Task: estimate the PBE0@PBE result for the (110) surface of zinc-blende GaP (F-43m) (3.9 Å film).
Answer: electron affinity 3.09 eV
Experimentally, the (110) surface of GaP (F-43m) has an electron affinity of 3.74 eV ((110) face, photoemission ionisation energy less the band gap).

Task: estimate the LAK result for rock salt strontium telluride(1 1 0) (film thickness 11.9 Å).
Answer: electron affinity 2.47 eV
In the lab, SrTe (Fm-3m) shows an electron affinity of 2.4 eV (temperature dependence of conductivity and thermionic emission).

Q: What does HSE give for a sheet of 1T-SnSe2 (P-3m1) (3 layers)?
A: The electron affinity is 5.17 eV.
As measured, SnSe2 (P-3m1) has an electron affinity of 5.18 eV (n-type).

Q: What does DFT-LDA give for the (11-20) surface of CuPt-ordered GaAlAs2 (R3m) (16.0 Å film)?
A: The electron affinity is 4.46 eV.

Q: What does GGA-PBE give for SnSiO4(1 0 0) (No. 113) (film thickness 11.3 Å)?
A: The electron affinity is 5.50 eV.

Q: What does RPBE give for the (11-20) surface of wurtzite InN (P63mc) (3.5 Å film)?
A: The electron affinity is 4.16 eV.
When InN (P63mc) is measured, the electron affinity is 5.7 eV.

Q: What does GGA-PBEsol give for the (10-10) surface of wurtzite ZnO (P63mc) (11.4 Å film)?
A: The electron affinity is 4.96 eV.
Measurements on it find an electron affinity of 4.6 eV (single crystal, (10-10) face, sputtered and annealed, extrapolated to time zero after annealing, ARUPS).

Q: What does GGA-PBE give for titanium dioxide-B(1 0 0) (film thickness 11.8 Å)?
A: The electron affinity is 4.66 eV.
When TiO2 (phase not stated) is measured, the electron affinity is 4.1 eV.

Q: What does GGA-PBEsol give for the point defect V_N^{0} in a sheet of BN (boron nitride) (in-plane strain εxx = εyy = +1.6%, 32 atoms per cell)?
A: The electron affinity is 2.74 eV.

Task: estimate the MS2 result for the (110) surface of BC2N (P2221) (5.1 Å film).
Answer: electron affinity 3.98 eV

Q: What does PBE+D3(BJ) give for a two-dimensional (2D) nanosheet of Sn3GeSSe7 (No. 6) (1-layer) (remark: doubtful)?
A: The electron affinity is 5.41 eV.

Task: estimate the HSE result for lonsdaleite germanium(10-10) (10.4-Å-thick slab passivated with hydrogen).
Answer: electron affinity 3.31 eV